Computed values

We ran DFT-r2SCAN on Na2PtHg (space group Fm-3m) and found that its formation energy is -0.13 eV/atom.
We ran DFT-r2SCAN on La2AsTe (space group R-3m, No. 166) and found that its shear modulus is 35 GPa and its Young's modulus is 90 GPa.
We ran DFT-r2SCAN on cesium hexafluorozirconate (space group Fm-3m, No. 225) and found that its density is 3.97 g/cm³ and its cohesive energy is 5.03 eV/atom.
When InKSe2 (space group R-3m, No. 166) is calculated with DFT-HSE06, the calculated least direct gap is 2.16 eV. Experimentally, InKSe2 (C2/c) has a band gap of 2.71 eV (film, UV/visible spectroscopy).
When TcTiPb2O6 (space group Pnc2, No. 30) is calculated with DFT-r2SCAN, the formation energy is -2.02 eV/atom.
When RuP2O7 (space group P21) is calculated with DFT-r2SCAN, the largest atomic moment is 1.13 μB, the magnetisation is 0.00 T and the lead of parallel spins over the best other order is -16 meV per magnetic atom.
We ran DFT-PBE on Re2P (space group Pnma, No. 62) and found that its shear modulus is 185 GPa and its Young's modulus is 460 GPa.
When FeBaF4 (space group Cmc2_1, No. 36) is calculated with DFT-PBE, the largest atomic moment is 3.29 μB, the magnetisation is 0.00 T and the lead of parallel spins over the best other order is -42 meV per magnetic atom. In experiments on it, the ordered moment is 4.2 μB (for Fe).
When MgBrF (space group Pmmn) is calculated with r2SCAN+rVV10, the volume is 19.3 Å³/atom.
We ran DFT-r2SCAN on mercuric fluoride (space group P-6m2, No. 187) and found that its volume is 15.7 Å³/atom. Measurements on HgF2 (Fm-3m) find a volume of 14.17 Å³/atom (diffraction).
When LiMgFeF6 (space group P42nm) is calculated with r2SCAN+U, the density is 3.44 g/cm³ and the energy above competing phases is -11 meV/atom.
When metavariscite (AlPO4·2H2O) is calculated with r2SCAN+rVV10, the formation energy is -2.01 eV/atom. In experiments on AlPO4(H2O)2 (orthorhombic, Pbca), the formation enthalpy is -2353 kJ/mol (298.15 K).
We ran DFT-r2SCAN on Gd2O2(SO4) (space group C2/c) and found that its shear modulus is 51 GPa and its Young's modulus is 135 GPa.
When LaBiTe3 (space group R3m) is calculated with DFT-PBE, the formation energy is -0.85 eV/atom.
We ran DFT-r2SCAN on VAgRb2S4 (space group Fddd, No. 70) and found that its magnetic moment is 0.00 μB/atom.
We ran r2SCAN+U on Rb3VBr3Cl2 (space group P63/mcm) and found that its largest atomic moment is 2.61 μB, its magnetisation is 0.00 T and its lead of parallel spins over the best other order is -16 meV per magnetic atom.
When FeRbIO6 (space group P312, No. 149) is calculated with DFT-r2SCAN, the volume is 15.5 Å³/atom.
We ran r2SCAN+U on MnAsF8 (space group C2, No. 5) and found that its calculated band gap is 3.09 eV.
When cesium cadmium triiodide (space group Pnma, No. 62) is calculated with r2SCAN+rVV10, the formation energy is -1.13 eV/atom.
When Ca3BaLiC6N3 (space group R3m, No. 160) is calculated with DFT-r2SCAN, the volume is 13.8 Å³/atom.
We ran DFT-HSE06 on Si2BrF7 (space group P1) and found that its calculated least direct gap is 6.74 eV.
When TlLuTa2O8 (space group C2) is calculated with DFT-r2SCAN, the formation energy is -2.80 eV/atom.
We ran DFT-PBE on Pt2NaSi2 (space group P4/nmm, No. 129) (NM calculation) and found that its density is 8.93 g/cm³, its cohesive energy is 4.87 eV/atom and its states at Fermi level is 0.45 per eV per atom.
We ran r2SCAN+U on PdMnCs2F6 (space group Fm-3m, No. 225) and found that its largest atomic moment is 4.15 μB, its magnetisation is 0.21 T and its lead of parallel spins over the best other order is 49 meV per magnetic atom.